DFT (LDA) predicts that calcite-type FeCO3 has a spin moment per Fe atom of 3.23 μB. Measurements on it find an ordered moment of 5 μB (calcite type, for Fe, neutron diffraction).
optB86b-vdW predicts that orthorhombic FeSe2 has a spin moment per Fe atom of 0.00 μB.
DFT-HSE06 predicts that Pb4FeSb6S14 (P21/c) has a spin moment per Fe atom of 3.50 μB.
DFT-PBE predicts that tetragonal Fe2B has a spin moment per Fe atom of 1.87 μB. Measurements on it find an ordered moment of 1.9 μB (tetragonal CuAl2-type, for Fe).
r2SCAN+D3 predicts that hematite (Fe2O3) has a spin moment per Fe atom of 3.69 μB. In experiments on it, the ordered moment is 5 μB (α, corundum, for Fe, approximate, neutron diffraction).
r2SCAN+rVV10 gives rhombohedral BiFeO3 a spin moment per Fe atom of 3.74 μB. In experiments on it, the ordered moment is 3.75 μB (R3c, for Fe).
vdW-DF3-opt2 predicts that FeO (Fm-3m, No. 225) has a spin moment per Fe atom of 3.31 μB. In the lab, it shows an ordered moment of 4.03 μB (for Fe, for the composition Fe₀.₉₉O, at 8 K, by neutron diffraction, on a powder).
r2SCAN+rVV10 predicts that hexagonal FeGe (P6/mmm, No. 191) has a spin moment per Fe atom of 2.30 μB. In the lab, it shows an ordered moment of 1.5 μB (B35-type hexagonal kagome (CoSn type), single crystal, for Fe, neutron scattering).
vdW-DF-cx gives spinel CdFe2O4 (Fd-3m, No. 227) a spin moment per Fe atom of 3.57 μB.
r2SCAN+D3 gives LuFeO3 orthoferrite a spin moment per Fe atom of 3.79 μB. When LuFeO3 (P63cm) is measured, the ordered moment is 2.84 μB (for Fe, at 6 K, by neutron diffraction, on a bulk sol-gel sample).
vdW-DF-cx predicts that schreibersite (Fe3P) has a spin moment per Fe atom of 2.12 μB. Experimentally, it has an ordered moment of 2.12 μB (for Fe, neutron diffraction).
r2SCAN+D3 gives L10 FePt a spin moment per Fe atom of 3.27 μB and a spin moment per Pt atom of 0.40 μB. In experiments on it, the ordered moment is 2.8 μB (for Fe, by neutron diffraction, on a bulk sample).